Simulation summary

Task: estimate the r2SCAN meta-GGA result for monoclinic Y2O3.
Answer: cell length a 13.95 Å, cell parameter along the b axis 3.490 Å, c 8.614 Å and cell angle beta (conventional cell) 100.2 degrees
Experimentally, it has a = 13.892, b = 3.494, c = 8.614 Å (synchrotron powder XRD, on the paper's own axes).

Task: estimate the r2SCAN meta-GGA result for Hf5TaRu6 in Immm.
Answer: cell length a 4.550 Å, cell parameter along the b axis 6.429 Å, c 13.64 Å, theoretical density 13.98 g/cm3, average nearest-neighbor distance 2.764 Å and smallest interatomic separation 2.754 Å

Q: What does r2SCAN meta-GGA give for La2PtN2 in I4/mmm?
A: The cell length a is 3.741 Å and the c is 12.77 Å.

Task: estimate the r2SCAN meta-GGA result for substitutional Bi on the Sb site (site 1 of 2) in Sr8Sb5Te in #82 (1 in 10).
Answer: cell length a 10.02 Å, c 10.02 Å, mean dopant–neighbour distance over the 8 closest atoms 3.493 Å and per-atom volume change ΔV/V0 0.452 %